Computed values

Within MACE-MPA-0 (machine-learned potential), Hf₂MoN₃ [I4/mmm] is found to have an elastic constant C44 of 71.98 GPa, a Poisson's ratio (Hill average) of 0.340, a longitudinal speed of sound in a polycrystal of 6.141 km/s, a transverse speed of sound in a polycrystal of 3.023 km/s and an elastic Debye temperature of 450.0 K.
platinum was studied in DFT (PBEsol), where its elastic constant C44 equals 83.82 GPa, its Poisson's ratio (Hill average) equals 0.388, its longitudinal speed of sound in a polycrystal equals 4.174 km/s, its transverse speed of sound in a polycrystal equals 1.784 km/s and its elastic Debye temperature equals 243.1 K. Experimentally, it has a C44 of 76.5 GPa (single crystal, 300 K), a Poisson's ratio of 0.38 (293 K), a longitudinal speed of sound of 3.96 km/s (298 K), a transverse speed of sound of 1.76 km/s and a Debye temperature of 233 K (approximate value).
Within PET-OMat-S (machine-learned potential), Ta₂HfN₃ [P-6m2] is found to have an elastic constant C44 of 158.2 GPa, a Poisson's ratio (Hill average) of 0.292, a longitudinal speed of sound in a polycrystal of 5.776 km/s, a transverse speed of sound in a polycrystal of 3.133 km/s and an elastic Debye temperature of 463.8 K.
Within PET-OMat-S (machine-learned potential), PdNiSi₄ [R-3m] (remark: doubtful: it relaxed to a cell whose proportions differ from the given one's by over 8%) is found to have an elastic constant C44 of 27.82 GPa, a Poisson's ratio (Hill average) of 0.388, a longitudinal speed of sound in a polycrystal of 5.815 km/s, a transverse speed of sound in a polycrystal of 2.490 km/s and an elastic Debye temperature of 340.9 K.